DFT results

When CaAgAs (No. 11) is calculated with r2SCAN meta-GGA, the volume is 21.4 Å3/atom. In experiments on CaAgAs (P-62m), the volume is 21.32 Å³/atom (diffraction).
We ran r2SCAN meta-GGA on K2AgGaF6 (No. 225) and found that its volume is 15.4 Å3/atom.
We ran r2SCAN meta-GGA on Ta6RuRh5 (No. 71) and found that its volume is 15.6 Å3/atom.
When YPt2Ge (No. 62) is calculated with r2SCAN meta-GGA, the volume is 18.2 Å3/atom.
We ran r2SCAN+U+rVV10 on Rb3V2Cl9 (No. 194) and found that its volume is 26.2 Å3/atom.
When Pd4Ag7Au (P-1) is calculated with r2SCAN meta-GGA, the volume is 16.4 Å3/atom.
We ran r2SCAN+rVV10 on CsTlAgTe2 (No. 12) and found that its volume is 39.5 Å3/atom.
When Sc2CoSn2 (No. 12) is calculated with r2SCAN meta-GGA, the volume is 20.4 Å3/atom.
When Fr2ZnSe2 (No. 72) is calculated with r2SCAN+rVV10, the volume is 36.4 Å3/atom.
When SrMgZnSn2 (No. 129) is calculated with r2SCAN meta-GGA, the volume is 26.0 Å3/atom.
When La2AgAlTe5 (Cmc21) is calculated with r2SCAN+rVV10, the volume is 30.4 Å3/atom.
When Ba3CuPtO6 (No. 15) is calculated with r2SCAN+U, the volume is 15.7 Å3/atom.